DFT results

According to optB88-vdW, TiPd6In (#123) has an electronic density of states near the Fermi level (within about 0.2 eV) of 0.395 states/eV per atom.
According to r²SCAN, ZnN (#216) has an electronic density of states near the Fermi level (within about 0.4 eV) of 0.704 states/eV per atom.
At the LDA level, CsClF (#139) shows a CBM effective mass of 1.98 m_0.
According to PET-OMAD-S (machine-learned potential), Ba5SrS2Se4 (C2/m) has a shear sound speed (polycrystalline) of 2.168 km s⁻¹ and a θD from the mean sound velocity of 223.2 K.
According to r²SCAN, RbNbSe3 (#36) has a volume per atom of 30 Å³/atom.
At the r²SCAN level, Al2AsSb (#115) (biaxially strained by +2.4% in the (001) plane) shows a lattice strain perpendicular to the (001) planes of -2.313 %.
According to GGA-PBEsol, SnGe4 (#160) (at a pressure of 6 GPa) (remark: without LO-TO splitting) has a highest phonon wavenumber at q = 0 (without LO–TO splitting) of 298 cm⁻¹.
According to AM05, K2PtP2 (Cmcm) has a calculated minimum direct band gap of 0.690 eV.
At the GGA-PBEsol level, BiSbGeO5 (#8) (uniaxial [001] strain of +0.8%) (remark: without LO-TO splitting) shows a highest phonon wavenumber at q = 0 (without LO–TO splitting) of 840 cm⁻¹.
According to r2SCAN+SOC, Ti2ZrZn (#99) has a volume per atom of 18 Å³/atom.
At the r²SCAN level, Zn4Se3Te (#25) shows a calculated minimum direct band gap of 1.492 eV.
At the r2SCAN+rVV10 level, Sc3NbO (#221) shows a volume per atom of 17 Å³/atom.
According to DD-r2SCANH, NaRb2TlF6 (R-3) (-1.5% biaxial strain in the (0001) plane) has a calculated E_gap of 9.0 eV.
According to r2SCAN+SOC, In3GaAs4 (Pmm2) (remark: doubtful: the gap is so narrow that the bands may be crossed or inverted) has a calculated E_gap of 0.1 eV. In the lab, In3GaAs4 (alloy, F-43m) shows a band gap of 0.57 eV (13 K, photoluminescence).
At the r²SCAN level, V6Pd2CuAu (#38) (uniaxial [001] strain of -1%) (remark: without LO-TO splitting) shows a highest phonon wavenumber at q = 0 (without LO–TO splitting) of 320 cm⁻¹.
At the r2SCAN+SOC level, Y2ZnSi (#38) (same cell size and shape as Y2ZnAl) shows an electronic density of states near the Fermi level (within about 0.2 eV) of 1.020 states/eV per atom and a mean Fermi velocity ⟨vF⟩ of 2.669 10⁵ m/s.
According to BEEF-vdW, Cd3Pd (#139) has a ρλ figure of merit for basal-plane transport of 9.738 10⁻¹⁶ Ω m² and a product of resistivity and electron mean free path along the c direction of 14.92 10⁻¹⁶ Ω m².
According to HSE, InTaO4 (#88) (same cell size and shape as BiTaO4) has a calculated minimum direct band gap of 3.991 eV.
According to HSE, MgB2GeN4 (#121) (uniaxial [100] strain of -2.4%) has a calculated minimum direct band gap of 4.477 eV.
According to PET-OMAD-S+D3(BJ) (machine-learned potential), BaCdOSe (#186) has a volume per atom of 24 Å³/atom.
According to r²SCAN, TaNi6Si4 (#187) has an intrinsic resistivity at 300 K of 42 μΩ·cm.
According to GGA-PBEsol, SrMgZn2H4F4 (#65) has a CBM effective mass of 0.40 m_0.
At the HSE level, Sc3RbCu2O6 (#12) shows a crystal density of 4.334 g/cc, an average nearest-neighbour interatomic distance of 1.977 Å, a lattice constant a of 5.709 Å, a cell length b of 9.633 Å, a c-axis length of 6.374 Å and a β angle of the conventional unit cell of 104.2 °.
At the SevenNet-l3i5 (machine-learned potential) level, WZrSi2 (#44) shows a heat of formation of -0.3 eV atom⁻¹.